DFT results

formula & space group & experiment & functional & volume [Å³/atom] \\
\hline
Y2Sc2CBi2 & I4/mmm & - & DFT-r2SCAN & 23.6 \\
TlAgTcBr$_{6}$ & #149 & - & r2SCAN+rVV10 & 31.9 \\
Y$_{2}$Ni$_{2}$Au & #127 & - & DFT-r2SCAN & 18.8 \\
BaPd$_{4}$Pt & #65 & - & DFT-r2SCAN & 19.3 \\
Cu2GeSe2S & Cmc21 & - & DFT-r2SCAN & 20.4 \\
MnPdAs6 & C2/m & - & DFT-r2SCAN & 19.9 \\
RhGa$_{12}$Al$_{6}$ & #2 & - & DFT-r2SCAN & 17.7 \\
Sc$_{8}$Zr$_{4}$In & #12 & - & DFT-r2SCAN & 23.8 \\
Sc2Au17 & R-3m & - & DFT-r2SCAN & 19.4 \\
FrMgBr$_{3}$ & #194 & - & r2SCAN+rVV10 & 32.7 \\
Pt2ZnIn2 & Immm & - & DFT-r2SCAN & 18.3 \\
Sr2HfSe4 & Pbam & - & r2SCAN+rVV10 & 27.9 \\
NiPTe & #60 & - & r2SCAN+rVV10 & 18.8 \\
Au$_{4}$In$_{3}$Sn & #25 & - & DFT-r2SCAN & 21.2 \\
ScAuAs$_{2}$ & #129 & - & DFT-r2SCAN & 18.7 \\
Na$_{2}$YInBr$_{6}$ & #146 & - & r2SCAN+rVV10 & 32.1 \\
TaAl5 & P6322 & - & DFT-r2SCAN & 15.9 \\
CdCoPuO6 & P-31c & - & r2SCAN+U & 12.2 \\
KGaI$_{2}$ & #8 & - & r2SCAN+rVV10 & 39.1 \\
Cu$_{3}$SbSe$_{4}$ & #215 & Cu3SbSe4 (I-42m): volume 22.59 Å³/atom (diffraction) & DFT-r2SCAN & 22.6 \\
C$_{12}$H$_{10}$B$_{2}$N$_{2}$O$_{2}$ & #14 & - & r2SCAN+rVV10 & 9.5 \\
FeNi15Sb4 & P4/mmm & - & DFT-r2SCAN & 12.2 \\
CaAg4P2 & Cmmm & - & DFT-r2SCAN & 18.4 \\
La$_{2}$MnNi$_{3}$As$_{4}$ & #115 & - & DFT-r2SCAN & 17.7 \\